Simulation summary

Ag5Cu6Al (space group Cm), neutral Cu vacancy (site 5 of 6), 36-atom cell / r2SCAN meta-GGA / density of states within about 0.4 eV of the Fermi level: 0.281 states/eV per atom
C9Mo8Sr (space group No. 9), mid pair / HSE12 / density of states within about 0.4 eV of the Fermi level: 0.309 states/eV per atom
Ta4WTe10 (space group Cm), neutral Ta vacancy (site 4 of 4), 45-atom cell / mBEEF / density of states within about 0.4 eV of the Fermi level: 0.610 states/eV per atom
BIr6Ti2 (space group No. 123) / HSE06 hybrid DFT / density of states within about 0.4 eV of the Fermi level: 0.273 states/eV per atom
Ca3Ga9Pt2 (space group No. 12), neutral point defect Ca_Pt, 28-atom supercell / HSE06 hybrid DFT / density of states within about 0.4 eV of the Fermi level: 0.206 states/eV per atom
Mo8Ta3W (space group No. 1), vanadium substitutional on molybdenum (site 1 of 8), substitution level 1/16 / r2SCAN meta-GGA / density of states within about 0.4 eV of the Fermi level: 0.474 states/eV per atom
WCrMn4 (space group F-43m) / AM05 / density of states within about 0.4 eV of the Fermi level: 1.370 states/eV per atom
AuCaSnY (space group No. 216), point defect Zr_Ca, 12.5% Zr doping / r2SCAN meta-GGA / density of states within about 0.4 eV of the Fermi level: 0.414 states/eV per atom
Ag23AuSn8 (space group P4/mmm) / mBEEF (remark: doubtful) / density of states within about 0.4 eV of the Fermi level: 0.277 states/eV per atom
NbMo7 (space group P4/mmm) / WC / density of states within about 0.4 eV of the Fermi level: 0.555 states/eV per atom
BaNi2Sn2O7 (space group I4/mmm) / HSE06 hybrid DFT (remark: not the ground state) / density of states within about 0.4 eV of the Fermi level: 0.000 states/eV per atom / largest spin moment on one atom: 1.752 μB
CaYPt2 (space group Fm-3m), Ir substituting for Pt, 1 in 16 / HSEsol / density of states within about 0.4 eV of the Fermi level: 0.347 states/eV per atom
C3Nb5Ta (space group No. 146), point defect Ti_Ta, substitution level 1/4 / DFT (PBEsol) / density of states within about 0.4 eV of the Fermi level: 0.516 states/eV per atom
L10 NiPt / r2SCAN meta-GGA / density of states within about 0.4 eV of the Fermi level: 1.087 states/eV per atom / spin polarisation near the Fermi level: -59.84 % / largest spin moment on one atom: 0.878 μB; vs experiment: Ni0.5Pt0.5 (alloy, Fm-3m): ordered moment = 0.28 μB (for Ni, magnetic diffuse neutron scattering)
TaMn4Zn (space group F-43m), neutral Zn-on-Ta antisite, 24-atom cell / HSE06 hybrid DFT (remark: doubtful) / density of states within about 0.4 eV of the Fermi level: 0.532 states/eV per atom / net spin moment of the cell: 38.92 μB / largest spin moment on one atom: 3.142 μB
AlZn7 (space group No. 225), point defect Hg_Al, substitution level 1/4 / HSE06 hybrid DFT / density of states within about 0.4 eV of the Fermi level: 0.290 states/eV per atom